Ag2MnO2 (C2/m) was studied in HSE06, where its density equals 7.49 g/cm³.
double perovskite Ba$_2$MnMoO$_6$ (Fm$\bar{3}$m) was studied in PBE, where its volume equals 13.9 Å³ per atom. Measurements on it find a volume of 13.62 Å³/atom (diffraction).
Within vdW-DF-cx, NNaSn (P6$_3$mc) is found to have a formation energy of -0.18 eV per atom.
Within r2SCAN, Bi$_4$Cl$_2$I$_2$O$_{16}$Te$_2$ (Cc) is found to have a formation energy of -0.99 eV per atom.
KNaHg2Cl6 (Pmc21) was studied in HSE06, where its computed band gap equals 3.65 eV.
Within r2SCAN, Na3Pd2Sb (Amm2) is found to have a magnetic moment of 0.00 μB per atom.
Within r²SCAN+rVV10, Br$_3$Cs$_2$Li (Pmmm) is found to have a computed band gap of 4.07 eV.
Within r²SCAN+U+rVV10, Al$_2$H$_3$O$_6$V (Pnma) is found to have a density of 3.66 g/cm³ and an energy above competing phases of 16 meV/atom.
rhombohedral BiFeO$_3$ (R3c) was studied in HSE06+D3, where its largest atomic moment equals 3.92 μB, its magnetisation equals 0.00 T and its lead of parallel spins over the best other order equals -205 meV per magnetic atom. Measurements on it find an ordered moment of 4.11 μB (rhombohedrally distorted perovskite, single crystal, for Fe). Measurements on BiFeO3 (R3c) find a saturation magnetisation of 0.03213 T (298 K, weak ferromagnetism of thin film, fields up to 10 kOe, VSM).
Al$_2$MnNiO$_6$ (R3) was studied in r²SCAN+U, where its formation energy equals -2.49 eV per atom.
Within r2SCAN, AsBaCu (P$\bar{6}$m2) is found to have a computed band gap of 0.00 eV.
Within r²SCANh, BCuS$_2$ (Pmc2$_1$) is found to have a computed least direct gap of 2.35 eV, a density of 4.07 g/cm³ and an energy above competing phases of 46 meV/atom. Experiment gives BCuS2 (I-42d) a band gap of 3.61 eV (powder, UV-Vis diffuse reflectance).